DFT results

| Formula | Symmetry | System | Method | Remark | Result | experimental value |
|---|---|---|---|---|---|---|
| ordered W0.75Mo0.25S2 | Pmm2 | biaxial ε∥ = -3.6%, (010) plane | LDA | - | volume 16.0 Å3/atom | - |
| SiO2 | Pna2_1 | biaxial ε∥ = -1.5%, (001) plane | vdW-DF2 | doubtful | hole effective mass (harmonic mean over directions) 6.293 mₑ | - |
| CdI2-type MgI2 | P-3m1 | - | LDA | - | volume 32.1 Å3/atom | volume 34.18 Å³/atom (150 K, diffraction) |
| CdHgZr2S6 | R32 | +0.8% biaxial strain in the (0001) plane | LDA | - | calculated direct band gap 0.985 eV | - |
| Li3As | P63/mmc | - | RPBE+D3 | - | volume 15.5 Å3/atom | volume 16.27 Å³/atom (diffraction) |
| Gd5Re2C7 | Cmmm | - | PBE+U | - | highest spin moment of any atom 6.900 μ_B | - |
| InGaPAs | P3m1 | - | PBEsol | - | lattice parameter along the a axis 4.056 Å; unit cell dimension c 6.743 Å; mass density 5.020 g/cc; avg. NN distance rNN 2.472 Å; shortest P–neighbor distance in the first coordination shell 2.445 Å; maximum distance from P to its first-shell neighbors 2.547 Å | - |
| ordered Ge0.5Si0.5O2 | I-4m2 | - | PBEsol | doubtful | hole effective mass (harmonic mean over directions) 2.497 mₑ | - |
| AuReO4 | I4_1/a | - | LAK | doubtful: it includes the strain energy of another functional's geometry | E_f -1.24 eV atom⁻¹ | - |
| GaInAsSb | P3m1 | - | LDA | - | compression modulus 58 GPa | - |
| Sn2GeSe3 | P-3m1 | -1.5% biaxial strain in the (0001) plane | HSE06 | doubtful: the step to a band edge, which was taken from another method's bands, may not hold here | calculated VBM–CBM gap 0.00 eV | - |
| Hg2Mg2S3Se | P3m1 | - | r2SCANh | - | calculated direct band gap 1.059 eV | - |